[DFT-LDA] ordered Ni3Sb0.5As0.5 (#65): mean density of states in a window of roughly ±0.2 eV centred on E_F = 0.858 states/eV per atom
[r2SCAN meta-GGA] D022-Mn3Ga (#139): mean density of states in a window of roughly ±0.2 eV centred on E_F = 0.524 states/eV per atom, mean carrier speed at the Fermi energy = 3.324 10⁵ m/s, near-E_F spin polarization = -68.04 %, max. atomic spin moment m_s = 3.777 μB [lab value: ordered moment = 2 μB (powder, for Mn, neutron diffraction)]
[r2SCAN+rVV10] ordered Na0.5Li0.5BeSb (#164), cell parameters taken from NaLiBe2As2: mean density of states in a window of roughly ±0.2 eV centred on E_F = 0.116 states/eV per atom
[r2SCAN+rVV10] Sc3Pd2Pt (#123): mean density of states in a window of roughly ±0.2 eV centred on E_F = 0.553 states/eV per atom
[r2SCAN+SOC] TiTaMo6 (#38): mean density of states in a window of roughly ±0.2 eV centred on E_F = 0.519 states/eV per atom
[HISS] AuLi3 (#221): mean density of states in a window of roughly ±0.2 eV centred on E_F = 0.280 states/eV per atom
[r2SCAN+rVV10] AgNi7 (#123), cell parameters taken from AgCu7: mean density of states in a window of roughly ±0.2 eV centred on E_F = 1.210 states/eV per atom, near-E_F spin polarization = -74.36 %, max. atomic spin moment m_s = 0.832 μB
[HSE06 hybrid DFT] YZrZn2 (#123): mean density of states in a window of roughly ±0.2 eV centred on E_F = 0.576 states/eV per atom, mean carrier speed at the Fermi energy = 3.335 10⁵ m/s, modulus of rigidity (Hill average) = 45.57 GPa, VRH Young's modulus = 115.5 GPa, elastic stiffness constant C11 = 115.7 GPa, elastic stiffness constant C12 = 67.29 GPa
[DFT-LDA] YAu2Al3 (#191): mean density of states in a window of roughly ±0.2 eV centred on E_F = 0.262 states/eV per atom
[AM05] yttrium disilicide (YSi2) (#191), +1.6% [0001] uniaxial strain: mean density of states in a window of roughly ±0.2 eV centred on E_F = 0.578 states/eV per atom, mean carrier speed at the Fermi energy = 7.001 10⁵ m/s
[HSE06 hybrid DFT] Sc2GaP (#166): mean density of states in a window of roughly ±0.2 eV centred on E_F = 0.326 states/eV per atom, mean carrier speed at the Fermi energy = 6.748 10⁵ m/s
[DFT-LDA] nickel disilicide (NiSi2) (#225), +3% [110] uniaxial strain: mean density of states in a window of roughly ±0.2 eV centred on E_F = 0.295 states/eV per atom, mean carrier speed at the Fermi energy = 6.684 10⁵ m/s
[r2SCAN+SOC] Zr3N2 (#166), +2.4% [1-100] uniaxial strain: mean density of states in a window of roughly ±0.2 eV centred on E_F = 0.425 states/eV per atom
[GGA-PBEsol] MgLaNi2Ge2 (#164), cell parameters taken from MgLaNi2Si2: mean density of states in a window of roughly ±0.2 eV centred on E_F = 0.631 states/eV per atom, direction-averaged Drude plasma frequency = 4.417 eV, free-carrier plasma energy in the ab plane = 4.748 eV, Drude ħω_p (c-axis component) = 3.668 eV, bulk resistivity × MFP, directional mean = 11.72 10⁻¹⁶ Ω m², basal-plane ρλ = 10.01 10⁻¹⁶ Ω m²
[HSE06 hybrid DFT] Pt7Zn (Fm-3m) (remark: doubtful): mean density of states in a window of roughly ±0.2 eV centred on E_F = 0.802 states/eV per atom
[PBEsol+SOC] sodium nickel oxide (NaNiO2) (#14), sheared by +1.5% between the [100] and [010] axes: mean density of states in a window of roughly ±0.2 eV centred on E_F = 0.209 states/eV per atom, max. atomic spin moment m_s = 0.704 μB, magnitude of the largest atomic orbital magnetic moment = 0.041 μB [lab value: unstrained NaNiO2 (monoclinic Jahn-Teller distorted layered structure, C2/m): ordered moment = 1 μB (powder, for Ni, neutron diffraction)]
[MS-PBEl] Rh2ZnAl (#123): mean density of states in a window of roughly ±0.2 eV centred on E_F = 0.254 states/eV per atom, mean carrier speed at the Fermi energy = 7.977 10⁵ m/s
[r2SCAN meta-GGA] Zn8AgAu (P2/m): mean density of states in a window of roughly ±0.2 eV centred on E_F = 0.286 states/eV per atom
[AM05] L12 TiAl3 (Pm-3m): mean density of states in a window of roughly ±0.2 eV centred on E_F = 0.602 states/eV per atom, mean carrier speed at the Fermi energy = 5.038 10⁵ m/s
[r2SCAN+rVV10] Hf2Ti2CN3 (#164): mean density of states in a window of roughly ±0.2 eV centred on E_F = 0.289 states/eV per atom
[mBEEF] Ti2Al (#71): mean density of states in a window of roughly ±0.2 eV centred on E_F = 0.689 states/eV per atom, mean carrier speed at the Fermi energy = 2.583 10⁵ m/s
[GGA-PBEsol] TiCuAl2 (I-4m2): mean density of states in a window of roughly ±0.2 eV centred on E_F = 0.743 states/eV per atom, mean carrier speed at the Fermi energy = 3.756 10⁵ m/s, modulus of rigidity (Hill average) = 58.03 GPa, VRH Young's modulus = 149.8 GPa, direction-averaged Drude plasma frequency = 4.699 eV, free-carrier plasma energy in the ab plane = 4.300 eV
[TASK] LaFe2Ge2 (#139), +0.8% [100] uniaxial strain: mean density of states in a window of roughly ±0.2 eV centred on E_F = 0.641 states/eV per atom
[GGA-PBEsol] HfZrMoRh (#99), pressure: 6 GPa: mean density of states in a window of roughly ±0.2 eV centred on E_F = 0.810 states/eV per atom, mean carrier speed at the Fermi energy = 3.402 10⁵ m/s
[rev-vdW-DF2+U+SOC] LuGeS (#129): mean density of states in a window of roughly ±0.2 eV centred on E_F = 0.307 states/eV per atom
[DFT-LDA] VTaNbC3 (#44): mean density of states in a window of roughly ±0.2 eV centred on E_F = 0.455 states/eV per atom
[r2SCAN+SOC] Ti6InSb2 (#189): mean density of states in a window of roughly ±0.2 eV centred on E_F = 0.530 states/eV per atom
[r2SCAN+SOC] Mo2Ru4CuAl (#166): mean density of states in a window of roughly ±0.2 eV centred on E_F = 0.228 states/eV per atom
[r2SCAN meta-GGA] B20 PtAl (P213), +0.8% biaxial strain in the (111) plane: mean density of states in a window of roughly ±0.2 eV centred on E_F = 0.196 states/eV per atom, elastic strain energy = 1.856 meV/atom, average in-plane stress (tensile positive) = 2.488 GPa
[PBEsol+SOC] LaTiPt2Al (#119): mean density of states in a window of roughly ±0.2 eV centred on E_F = 1.015 states/eV per atom
[PBEsol+D3(BJ)] BaAuSn (#194), biaxial ε_∥ = -0.75%, (11-20) plane: mean density of states in a window of roughly ±0.2 eV centred on E_F = 1.048 states/eV per atom
[HSE06 hybrid DFT] WRu3Al2 (#123), +2% (100) biaxial strain, out-of-plane dimension fixed: mean density of states in a window of roughly ±0.2 eV centred on E_F = 0.289 states/eV per atom, average in-plane stress (tensile positive) = 10.47 GPa